With GW (G₀W₀@PBEsol), we obtain for PbMgSe2 (space group P6_3mc) a calculated band gap of 1.84 eV. With GGA-PBEsol, we obtain for CdHgZn2Te4 (space group P3m1) (1 + 1 superlattice) (remark: doubtful: the gap is so narrow that the bands may be inverted) a hole effective mass (harmonic mean over directions) of 0.093 m0. Calculations on Ta2TiCN2 (space group Pm) with PET-OMAD-S (machine-learned potential) yield a formation enthalpy of -1.03 eV/atom. Calculations on Ge2SnSiO8 (space group P1) (1 + 1 superlattice) with MACE-MPA-0 (machine-learned potential) yield a bulk modulus B0 of 18 GPa. In the lab, Mg0.5Zn0.5O (alloy) shows a band gap of 4.5 eV (film, metastable solid solution). Calculations on MgZnO2 (space group P3m1) (1 + 1 superlattice) with HSE06@PBE yield a calculated band gap of 3.46 eV. Calculations on WMoSe2S2 (space group P-6m2) (2 + 2 superlattice) with PBE+D3(BJ) yield an electron band mass of 0.63 m0. Calculations on Ag4CoCuSn2 (space group Pm) (1 + 1 superlattice) with r²SCAN yield a magnetization M of 0.18 μB/atom. Calculations on CdHgZn2Se2Te2 (space group Pc) (2 + 2 superlattice) with PET-OMat-S (machine-learned potential) yield a formation enthalpy of -0.46 eV/atom. Calculations on a two-dimensional (2D) nanosheet of Sb2SeTe2 (two layers, parallel, Te over Se) with HSE06@PBE (remark: doubtful) yield an EA of 4.72 eV. Calculations on FePtNi2 (space group P2/m) with GGA-PBE yield a mean bond length at the Pt site for 12-fold coordination of 2.610 Å. Calculations on WSiGe (space group P4/mmm) (1 + 1 superlattice) with SevenNet-0 (machine-learned potential) yield a bulk modulus B0 of 174 GPa. Calculations on In2B2N2SbAs (space group R3m) (1 + 1 superlattice) with GGA-PBEsol yield a calculated band gap of 0.00 eV. With SevenNet-l3i5 (machine-learned potential), we obtain for Nb6InPt (space group Pm-3) (1 + 1 superlattice) a mean atomic volume of 18.2 Å3/atom. With GGA-PBE, we obtain for FeRuCo3Ni3 (space group P-4m2) (1 + 1 superlattice) a formation enthalpy of 0.05 eV/atom. As measured, TiO2 (I41/amd) has a volume of 11.37 Å³/atom (298 K, diffraction). Calculations on anatase TiO2 with GGA-PBE yield a mean atomic volume of 11.7 Å3/atom. With GGA-PBE, we obtain for RbKNb2O6 (space group Pma2) (2 + 2 superlattice) a formation enthalpy of -2.52 eV/atom.